Simulation summary

* Al2GaIn3N6 (P3m1, no. 156), uniaxial strain ∥ [1-100]: +1.5%, transverse dimensions constant: rev-vdW-DF2 theoretical lowest direct band-gap energy E_dir 0.335 eV
* ordered Sc0.5In0.5N (P4/mmm, no. 123), -2% strain applied along the [110] axis: GW (G0W0@PBE) theoretical lowest direct band-gap energy E_dir 1.544 eV
* wurtzite Si0.5Ge0.5: HSE06@PBE theoretical lowest direct band-gap energy E_dir 0.941 eV
* beta-Li3O4P, +2.4% strain applied along the [001] axis: HSE06@PBE theoretical lowest direct band-gap energy E_dir 7.668 eV; vs lab value: unstrained Li3O4P (Pnma): optical gap 8.16 eV (single crystal, 293 K, optical absorption edge at K = 100 cm-1)
* rock-salt CsH (Fm-3m, no. 225): PBE theoretical lowest direct band-gap energy E_dir 2.270 eV; vs lab value: band gap 4.4 eV (at zero pressure)
* ordered Rb0.5Li0.5SnCl3 (P4/mmm, no. 123), external pressure of 3 GPa: HSE06@PBE theoretical lowest direct band-gap energy E_dir 0.831 eV
* AlAs2Ga4InP4 (Cm, no. 8), -1% biaxial strain parallel to (100): r2SCAN theoretical lowest direct band-gap energy E_dir 1.849 eV
* ordered Sc0.75Al0.25N (Cmmm, no. 65): HSE06 theoretical lowest direct band-gap energy E_dir 1.258 eV
* Bi3K5Sr2 (I4/mmm, no. 139), in the Rb5Sr2Bi3 lattice: HSE06 theoretical lowest direct band-gap energy E_dir 0.251 eV
* AlInMgO4 (R3m, no. 160), external pressure of 6 GPa: r²SCAN0 theoretical lowest direct band-gap energy E_dir 5.926 eV
* h-BN (P63/mmc, no. 194): GW (G0W0@PBE) theoretical lowest direct band-gap energy E_dir 4.908 eV; vs lab value: BN (hexagonal (h-BN), P63/mmc): smallest direct gap 6.45 eV (film, doped, 300 K, photocurrent excitation spectroscopy)
* ordered Cd0.8Hg0.2Te (I-4, no. 82): PBE+D3(BJ) theoretical lowest direct band-gap energy E_dir 0.457 eV; vs lab value: Cd0.8Hg0.2Te (alloy, F-43m): band gap 1.05 eV (300 K, optical transmission)
* cubic HfO2: PBE theoretical lowest direct band-gap energy E_dir 4.085 eV; vs lab value: HfO2 (phase not stated): smallest direct gap 5.9 eV
* Cl3Fe, free-standing 2D crystal: HSE06 theoretical lowest direct band-gap energy E_dir 3.076 eV, largest single-site spin moment (m_max) 4.092 μ_B
* ordered CuIn0.5Ga0.5O2 (P-3m1, no. 164): HSE06 theoretical lowest direct band-gap energy E_dir 3.011 eV
* AgGeNaS3 (P21, no. 4): HSE06@PBE theoretical lowest direct band-gap energy E_dir 2.601 eV
* ordered Cd0.5Zn0.5Te (P3m1, no. 156): PBEsol theoretical lowest direct band-gap energy E_dir 0.732 eV
* AlN2Y (R-3m, no. 166): WC theoretical lowest direct band-gap energy E_dir 2.028 eV
* ordered Sr0.5Ca0.5SnO3 (P4/mmm, no. 123): PBE theoretical lowest direct band-gap energy E_dir 2.533 eV
* MgCdZn3Te5 (R3m): RPBE theoretical lowest direct band-gap energy E_dir 1.384 eV
* Al2B3GaN6 (Cm, no. 8), +0.75% strain applied along the [010] axis: PBE+D3(BJ) theoretical lowest direct band-gap energy E_dir 2.203 eV
* InTe (P63/mmc, no. 194): HSE06 theoretical lowest direct band-gap energy E_dir 0.957 eV; vs lab value: InTe (P63/mmc): band gap 1.8 eV (film, 2 layers, scanning tunnelling spectroscopy)
* ordered K0.5Na0.5HS (Pm, no. 6), -1% biaxial strain parallel to (001): GW (G0W0@LDA) theoretical lowest direct band-gap energy E_dir 4.944 eV
* ordered InGa0.5Al0.5O3 (P-6m2, no. 187), +2.4% biaxial strain parallel to (0001): PBEsol theoretical lowest direct band-gap energy E_dir 1.942 eV